CrB-type ZrCu was studied in r²SCAN, where its enthalpy of formation equals -0.13 eV/atom.

orthorhombic Rb2TlPdCl5 (Cmcm) was studied in r²SCAN, where its enthalpy of formation equals -1.47 eV/atom.

Within r²SCANh, zinc-blende scandium phosphide is found to have an enthalpy of formation of -1.19 eV/atom. Experimentally, ScP (Fm-3m) has a formation enthalpy of -343 kJ/mol (298 K, Knudsen effusion at 1767-2209 K).

Within r²SCAN+rVV10, RbRe3Br10 (C2/m) is found to have an enthalpy of formation of -0.67 eV/atom.

Mn6Fe6Si5 (I4/mmm) was studied in PBE, where its enthalpy of formation equals -0.01 eV/atom.

cubic Nb4MoOs3 (Im-3m) was studied in PBE, where its enthalpy of formation equals -0.20 eV/atom.

LiBaIn2Cl5 (P-42m) was studied in r²SCANh, where its enthalpy of formation equals -1.76 eV/atom.

Li2O2 (P-62m) was studied in r²SCAN, where its enthalpy of formation equals -1.51 eV/atom. As measured, Li2O2 (P63/mmc) has a formation enthalpy of -633 kJ/mol (298 K).

Within r²SCAN+rVV10, triclinic HgCr(BF4)2 (P-1) is found to have an enthalpy of formation of -2.67 eV/atom.

FeHf(PO4)2 (C2/m) was studied in r²SCAN+U, where its enthalpy of formation equals -2.75 eV/atom.

Within r²SCAN+rVV10, KBaBiCl6 (P-31c) is found to have an enthalpy of formation of -2.02 eV/atom.

Within LDA, monoclinic Pd4Pt3Cu4 (C2/m) is found to have an enthalpy of formation of -0.07 eV/atom.

Within PBE, tetragonal Y2Pt2SbAs (P-4m2) is found to have an enthalpy of formation of -1.16 eV/atom.

Sc2InC MAX phase was studied in r²SCAN, where its enthalpy of formation equals -0.68 eV/atom.

Within r²SCAN, cubic potassium borohydride (Pm-3n) is found to have an enthalpy of formation of -0.43 eV/atom. Experimentally, KBH4 (Fm-3m) has a formation enthalpy of -227.4 kJ/mol, or -0.3928 eV/atom (298 K).

orthorhombic Rb8LaFe (Fmmm) was studied in r²SCAN, where its enthalpy of formation equals 0.10 eV/atom.

orthorhombic LaSbTe (Pnma) was studied in r²SCAN+rVV10, where its enthalpy of formation equals -1.47 eV/atom.

Within PBE, TaCoB4 (Cmmm) is found to have an enthalpy of formation of -0.38 eV/atom.

Within PBE, CrOBr (Pmmn) is found to have an enthalpy of formation of -1.40 eV/atom.

Within r²SCAN, monoclinic Na2AgCuF6 (P21/c) is found to have an enthalpy of formation of -2.17 eV/atom.

trigonal Fe2V2MoO11 (P3) was studied in r²SCAN+U, where its enthalpy of formation equals -2.00 eV/atom.

tetragonal magnesium cyanamide (I-42d) was studied in r²SCAN, where its enthalpy of formation equals -0.18 eV/atom. In experiments on MgCN2 (R-3m), the formation enthalpy is -60.3 kcal/mol, or -0.654 eV/atom (298 K).

Within r²SCAN+U, Rb2FeCl4 (I4/mmm) is found to have an enthalpy of formation of -1.83 eV/atom.

hexagonal LuPdPb (P63mc) was studied in r²SCAN, where its enthalpy of formation equals -0.68 eV/atom.